C3H12BN in R3m; r2SCAN+D3(BJ); atomic volume: 7.6 Å³/atom [observed: volume 8.25 Å³/atom (150 K, diffraction)]
Eu3TiPt4 in P4/mmm; PBEsol; atomic volume: 20.0 Å³/atom
C3H6N8O6 in P-1, at a pressure of 2 GPa; HSE06+D3(BJ); atomic volume: 9.0 Å³/atom [observed: C3H6N8O6 (P-1) at ambient pressure: volume 10.13 Å³/atom (298 K, diffraction)]
CoAl2 in Fm-3m; vdW-DF3-opt1; atomic volume: 14.7 Å³/atom
MgHf4N5 in I4/m, uniaxial strain ∥ [001]: -0.75%; PBEsol; atomic volume: 11.1 Å³/atom
Hf3ScBi2As2 in P3m1; r2SCAN; atomic volume: 22.7 Å³/atom
CoAl in P2_13; PET-OMat-S (machine-learned potential); atomic volume: 12.1 Å³/atom
Ca4H6BrCl in C2/m, +3% uniaxial strain along [010]; HSE06; atomic volume: 14.9 Å³/atom
HfMoW2Si4 in Pmmm; r2SCAN; atomic volume: 15.0 Å³/atom
MnPtNi2N in P4/mmm, spins parallel; PBEsol; atomic volume: 10.9 Å³/atom
Zn3TlInSe6 in R3; PBEsol; atomic volume: 25.2 Å³/atom
rorisite (CaFCl); PBEsol; atomic volume: 16.7 Å³/atom [observed: volume 17.23 Å³/atom (diffraction)]
BaPt3Cu2 in P6/mmm; r2SCAN; atomic volume: 18.0 Å³/atom
NaUO3 in Pm-3m; LDA+U; atomic volume: 15.7 Å³/atom [observed: NaUO3 (Pnma): volume 14.11 Å³/atom (diffraction)]
Ag2SnSe2Te in Cmc2_1, at a pressure of 0.5 GPa; PET-OMat-S (machine-learned potential); atomic volume: 30.2 Å³/atom
PbSn2Se3 in Immm, +0.75% biaxial strain in the (001) plane; optPBE-vdW; atomic volume: 29.3 Å³/atom
C24H14N2O2S2 in P2_1/c; r2SCAN+D3(BJ); atomic volume: 10.0 Å³/atom [observed: volume 10.27 Å³/atom (100 K, diffraction)]
Pt3CuSi6 in R-3m; r2SCAN; atomic volume: 15.8 Å³/atom
PoCl2 in Fm-3m; PBEsol+SOC; atomic volume: 29.4 Å³/atom [observed: PoCl2 (Pmmm): volume 23.77 Å³/atom (diffraction)]
Cu2GeS3 in Imm2, (001) biaxial strain, ε = +0.5%; PBEsol; atomic volume: 18.2 Å³/atom
SnC2N2O2 in P-1; r2SCAN+rVV10; atomic volume: 14.9 Å³/atom
C8O4Te2 in Pnnm, (001) biaxial strain, ε = +1%; rVV10; atomic volume: 16.2 Å³/atom
ordered Al2Te1.5S1.5 in Cm; MACE-MPA-0 (machine-learned potential); atomic volume: 28.7 Å³/atom
Ga3AlNAs3 in R3m; PBEsol; atomic volume: 19.9 Å³/atom